Computed values

formula & symmetry & case & functional & remark & result & expt. \\
\hline
InCu$_{3}$O$_{2}$ & R-3m & - & SevenNet-0 (machine-learned potential) & doubtful: it relaxed to a cell whose proportions differ from the given one's by over 8% & mean atomic volume 14.7 A^3/atom & - \\
In$_{2}$GaPAs$_{2}$ & P3m1 & - & PBEsol & - & lowest ω$_{opt}$(Γ) (< 0 if imaginary) 41.62 1/cm & - \\
MgSiN$_{2}$ & P3m1 & - & PET-OMat-S (machine-learned potential) & - & Voigt–Reuss–Hill shear modulus 85.02 GPa; isotropic Young's modulus in the Voigt–Reuss–Hill (VRH) scheme 213.4 GPa; elastic constant C$_{11}$ 277.3 GPa; elastic constant C$_{12}$ 96.94 GPa; elastic constant C$_{13}$ 60.11 GPa; elastic constant C$_{33}$ 316.1 GPa & MgSiN2 (Pna21): shear modulus = 113 GPa (powder), Young's modulus = 281 GPa (ceramic) \\
HfZrI$_{4}$Cl$_{4}$ & P2 & - & PBE+D3(BJ) & - & Voigt–Reuss–Hill shear modulus 5.72 GPa; isotropic Young's modulus in the Voigt–Reuss–Hill (VRH) scheme 14.49 GPa & - \\
LaGdCr$_{2}$O$_{6}$ & P4/mmm & - & PBE+U & - & maximum local spin moment 6.850 Bohr magnetons & - \\
VSiC$_{2}$ & P-4m2 & - & PBE & - & total DOS at the Fermi energy 0.585 states/eV per atom; Fermi velocity averaged over the Fermi surface 2.815 10⁵ m/s; maximum local spin moment 0.470 Bohr magnetons & - \\
AlBN$_{2}$ & R3m & - & PBEsol & - & calculated lowest direct bandgap 3.842 eV & - \\
RuNiGeSi & P2$_{1}$ & under uniaxial strain of +0.5% in the [010] direction & PET-OMat-S (machine-learned potential) & - & mean atomic volume 13.0 A^3/atom & - \\
HgBe$_{3}$S$_{2}$Se$_{2}$ & Pmm2 & biaxial ε$_{∥}$ = -2%, (010) plane & r²SCAN & - & calculated energy gap 1.77 eV & - \\
Sr$_{2}$HfTiO$_{6}$ & Amm2 & (001) plane strained biaxially by +1.5%, remaining dimensions unchanged & MACE-MPA-0 (machine-learned potential) & - & strain energy per atom 6.512 meV/atom; average in-plane stress (σ$_{xx}$ + σ$_{yy}$)/2 (tensile > 0) 4.994 GPa & - \\
Sn3Si4Ge7 & R3m & +1.5% biaxial strain in the (0001) plane & GFN1-xTB (tight binding) & - & mean atomic volume 25.5 A^3/atom & - \\
Li$_{2}$BiNbO$_{6}$ & R3 & - & HSE06@PBE & - & calculated energy gap 3.08 eV & - \\
t-barium tetrafluorostannate & - & +2% uniaxial deformation along [110] & revPBE+D3(BJ) & - & calculated energy gap 3.51 eV & - \\
α-Si$_{3}$N$_{4}$ & - & biaxial ε$_{∥}$ = -1%, (0001) plane & PET-OMat-S (machine-learned potential) & - & mean atomic volume 10.5 A^3/atom & unstrained Si3N4 (P31c): volume = 10.49 Å³/atom (diffraction) \\
NbMoCN & P3m1 & - & PBE & - & lowest ω$_{opt}$(Γ) (< 0 if imaginary) 193.7 1/cm & - \\
ordered Ga$_{0.5}$Al$_{1.5}$O$_{3}$ & R-3 & under uniaxial strain of -1% in the [11-20] direction & PBEsol & - & CBM effective mass 0.35 m_e & - \\
α-quartz SiO2 & P3221 & +1.5% biaxial strain in the (11-20) plane & PET-MAD-S 1.6 (machine-learned potential) & - & strain energy per atom 1.897 meV/atom; average in-plane stress (σ$_{xx}$ + σ$_{yy}$)/2 (tensile > 0) 1.598 GPa & - \\
columbite TiO$_{2}$ & - & -1.5% strain along [001], no Poisson relaxation & rigid-ion Morse (force field) & - & strain energy per atom 3.180 meV/atom; σ (uniaxial, tension positive) -6.624 GPa & - \\
FeCoNi & Imm2 & +3% strain along [010], no Poisson relaxation & LDA & doubtful & magnetic moment 1.43 μ_B/atom & unstrained Fe0.333Co0.333Ni0.333 (alloy, Fm-3m): saturation moment per atom = 1.702 μB (5 K, SQUID magnetometry) \\
GeSb$_{2}$Te$_{4}$ & I-4m2 & - & optB88-vdW & doubtful: it includes the strain energy of another functional's geometry & relative total energy (R-3m phase taken as zero) 3.98 meV/atom & - \\
ScZnInO$_{4}$ & R3m & biaxial ε$_{∥}$ = +2%, (0001) plane & MACE-MPA-0+D3(BJ) (machine-learned potential) & - & mean atomic volume 13.1 A^3/atom & - \\
ZnO & P4$_{2}$/mnm & - & rigid-ion Morse (force field) & - & mean atomic volume 12.1 A^3/atom & ZnO (P63mc): volume = 11.90 Å³/atom (298 K, diffraction) \\
Fe$_{3}$Co$_{4}$Pt$_{5}$ & Pmmm & - & EAM (force field) & - & Voigt–Reuss–Hill shear modulus 56.97 GPa; isotropic Young's modulus in the Voigt–Reuss–Hill (VRH) scheme 156.6 GPa; Hill-averaged Poisson ratio 0.374; longitudinal sound speed in the polycrystalline material 4.315 km s⁻¹; transverse elastic wave velocity in the polycrystal 1.935 km s⁻¹; Debye temperature (elastic) 279.7 K & - \\
Ti$_{3}$TaNb$_{4}$Ru$_{8}$ & P4mm & biaxial ε$_{∥}$ = +0.5%, (100) plane & PET-OMat-S (machine-learned potential) & - & mean atomic volume 15.6 A^3/atom & - \\